[r2SCAN] Cd2GePbP4 in I-4, on the lattice of Zn2GePbP4: mean distance to the closest neighbouring atom = 2.340 Å, mean Cd-site bond distance (CN = 4) = 2.461 Å
[rev-vdW-DF2] NbSn2S6 (niobium tin sulfide) in C2/m, no. 12, +1.5% uniaxial strain along [001]: calculated band-gap energy = 0.00 eV
[r2SCAN] Pd8Ga6SnGe (palladium gallium tin germanide) in R3, no. 146: volume per atom = 15.3 Å^3/atom
[r2SCAN] PbHg3Te4 (lead mercury telluride) in Amm2, no. 38: calculated band-gap energy = 0.00 eV
[PBEsol] ZnAl2SnN4 (zinc aluminum tin nitride) in I-42m, no. 121: static dielectric constant ε_0 = 10.1
[MGGAC] ScInS2 (scandium indium sulfide) in P63/mmc, no. 194, +0.5% biaxial strain in the (10-10) plane: orientationally averaged effective hole mass (harmonic average) = 0.335 m_0
[PBEsol+DMFT] Cr2GeMnS6 in R3, no. 146, R3 order with 75% unlike pairs: maximum PM-phase persistent d-shell moment = 4.298 Bohr magnetons, maximum short-time (τ = 0) d-shell moment = 4.366 Bohr magnetons
[GLLB-SC] scandium chloride in P21/c, no. 14, at 8 GPa: electron band mass = 1.91 m_0
[r2SCAN+D3(BJ)] Ta2PdS6 (tantalum palladium sulfide) in C2/m, no. 12, -1.5% biaxial strain in the (001) plane: volume per atom = 18.9 Å^3/atom; vs expt.: unstrained Ta2PdS6 (C2/m): volume 19.25 Å³/atom (diffraction)
[CAM-B3LYP] Cd2S3SeSn2 in Pmm2, no. 25: strong-absorption onset (α = 10 μm⁻¹) = 4.352 eV, reflectance R at λ = 589 nm = 15.97 %, refractive index at a wavelength of 589 nm = 2.331, k (589 nm) = 0.000, refractive index at a wavelength of 193 nm = 2.814, k (193 nm) = 0.804
[LDA] Sr2IrH5 (strontium iridium hydride) in I4mm, no. 107 (remark: without LO-TO splitting): highest-frequency Γ mode without LO–TO splitting = 1972 cm-1
[PET-MAD-S 1.6 (machine-learned potential)] Au2CuSb in P4/mmm: volume per atom = 18.3 Å^3/atom
[r2SCAN] Fe5Co2Ni intermetallic in Cmm2, no. 35, +2% uniaxial strain along [100]: total magnetic moment per atom = 2.21 μB/atom
[r2SCAN] Mg4Zn3O7 (magnesium zinc oxide) in R-3m, no. 166, -2% biaxial strain in the (0001) plane: calculated minimum vertical band gap = 3.200 eV
[rVV10] As5BiS2Te7 in Cm, no. 8: volume per atom = 29.1 Å^3/atom
[SCAN] Cd2SnS3 in Immm: density of electronic states g(E) within roughly 0.2 eV on either side of the Fermi level = 0.092 states/eV per atom
[BEEF-vdW] Cd2S3SeZn2 in P4/mmm, no. 123 (remark: doubtful: it includes the strain energy of another functional's geometry): ΔH_f = -0.47 eV per atom
[HSE06] IrPtCuAl3 intermetallic in Pmm2, no. 25: density of electronic states g(E) within roughly 0.2 eV on either side of the Fermi level = 0.365 states/eV per atom
[PET-OMAD-S (machine-learned potential)] titanium(III) sulfide in R-3, no. 148, +1.5% uniaxial strain along [11-20]: volume per atom = 17.1 Å^3/atom
[r2SCAN] IrN2 in P21/c, +0.5% uniaxial strain along [010]: electron band mass = 1.50 m_0
[r2SCAN] W2CrMo intermetallic in P4/mmm, no. 123: crystal density = 14.49 g cm⁻³, mean distance to the closest neighbouring atom = 2.677 Å, a-axis length = 4.368 Å, lattice parameter c = 3.097 Å, mean W-site bond distance (CN = 8) = 2.677 Å
[r2SCAN+rVV10] PbSnSe2 (lead tin selenide) in P-1, no. 2: volume per atom = 27.7 Å^3/atom
[PBEsol] Ta3Co5 intermetallic in Cmmm, no. 65: volume per atom = 12.7 Å^3/atom
[PBEsol] La3YIn4 intermetallic in P4/mmm, no. 123, +4.5% uniaxial strain along [100], other dimensions held: calculated band-gap energy = 0.00 eV
[PET-OMat-S (machine-learned potential)] LaPdAl5 in P4/mmm: isotropic shear modulus μ (Hill approximation) = 53.87 GPa, Hill-averaged Young's modulus = 131.5 GPa, second-order elastic constant C11 = 161.9 GPa, second-order elastic constant C12 = 28.32 GPa, second-order elastic constant C13 = 42.06 GPa, second-order elastic constant C33 = 158.6 GPa
[AM05] CdGa3 in Cmmm: calculated band-gap energy = 0.00 eV
[r2SCAN] Y3Pd2Sn7 in R-3m: density of electronic states g(E) within roughly 0.4 eV on either side of the Fermi level = 0.553 states/eV per atom
[r2SCAN+D4] C9H3Cl2NO2S in C2/c, no. 15, at 1.5 GPa: volume per atom = 11.8 Å^3/atom; vs expt.: C9H3Cl2NO2S (C2/c) at ambient pressure: volume 13.11 Å³/atom (120 K, diffraction)
[PET-OMat-S (machine-learned potential)] Gd2MoO6 in I-42m, at 12 GPa: volume per atom = 13.8 Å^3/atom
[PET-OMAD-S (machine-learned potential)] Ca3Al2In4 intermetallic in C2/m, no. 12: volume per atom = 24.4 Å^3/atom
[PBEsol] TaRuPd4 intermetallic in F-43m, no. 216: volume per atom = 15.2 Å^3/atom
[HSE12] Ag2BaGeS3Se in P21, no. 4, -1% biaxial strain in the (100) plane: calculated band-gap energy = 1.92 eV